Calculated properties

According to r²SCAN+rVV10, monoclinic Bi₂O₄Sr [P2₁/m] has an average volume per atom of 18.0 A^3/atom.
At the r²SCAN+rVV10 level, tetragonal Nb₈PbSe₇Ta₈ [P4mm] shows an average volume per atom of 19.1 A^3/atom.
At the r²SCAN+rVV10 level, Ag2HgGeTe4 [I-4] shows an average volume per atom of 31.7 A^3/atom.
According to r²SCAN+U, triclinic Ca₃Mn₈O₁₆Sr [P1] has an average volume per atom of 11.0 A^3/atom.
According to r²SCAN, monoclinic Ca₂CoGe₅La₄ [P2₁/m] has an average volume per atom of 26.1 A^3/atom.
At the r²SCAN level, trigonal S₈V₇ [P3₁21] shows an average volume per atom of 16.2 A^3/atom.
According to r²SCAN+U, KNi3TeO8 [R-3] has an average volume per atom of 14.7 A^3/atom.
At the r²SCAN+rVV10 level, Li4Rh4Pd8Ge3Si3 [C2/m] shows an average volume per atom of 13.5 A^3/atom.
As measured, EuO (Fm-3m) has a volume of 17.01 Å³/atom (diffraction). According to r²SCAN, rock-salt europous oxide has an average volume per atom of 16.1 A^3/atom.
At the r²SCAN+rVV10 level, monoclinic AsGa₂SbTe₂Zn₂ [Pm] shows an average volume per atom of 26.7 A^3/atom.
At the HSEsol level, triclinic In₃O₇Sb [P-1] shows an average volume per atom of 11.9 A^3/atom.
At the r²SCAN+rVV10 level, GeSb3Te6 [P21/m] shows an average volume per atom of 32.8 A^3/atom.
According to r²SCAN, CrIrAu [P4/nmm] has an average volume per atom of 15.1 A^3/atom.
Experiment gives Ta2C (P-3m1) a volume of 13.77 Å³/atom (293 K, diffraction). According to PBEsol, hexagonal ditantalum carbide [P6₃mc] has an average volume per atom of 13.7 A^3/atom.
At the r²SCAN+rVV10 level, monoclinic Mo₂O₃₅V₂W₈ [C2] shows an average volume per atom of 13.4 A^3/atom.
According to r²SCAN, rhombohedral In₂S₂Se [R3m] has an average volume per atom of 26.1 A^3/atom.
According to r²SCAN+rVV10, cubic N₄TaTi₃ [Pm-3m] has an average volume per atom of 9.8 A^3/atom.
At the r²SCAN level, tetragonal Hf₁₅Mg₁₆N₃₂Pb [P-4m2] shows an average volume per atom of 11.2 A^3/atom.
At the r²SCAN level, Hf3V11C12 [R-3] shows an average volume per atom of 10.4 A^3/atom.
According to r²SCAN, orthorhombic Ca₄K₂NaO₂₀Re₄Tl [Pmma] has an average volume per atom of 18.0 A^3/atom.
At the r²SCAN level, tetragonal RuTcV₆ [I4/mmm] shows an average volume per atom of 13.2 A^3/atom.
Experiment gives Li3VO4 (Pmn21) a volume of 10.65 Å³/atom (diffraction). According to r²SCAN+rVV10, Li3VO4 [Pmn21] has an average volume per atom of 10.3 A^3/atom.
According to r²SCAN, LaO(NO3) [Pcca] has an average volume per atom of 13.1 A^3/atom.
At the r²SCAN level, monoclinic Ge₂₃Nb₄₉ [Pm] shows an average volume per atom of 17.2 A^3/atom.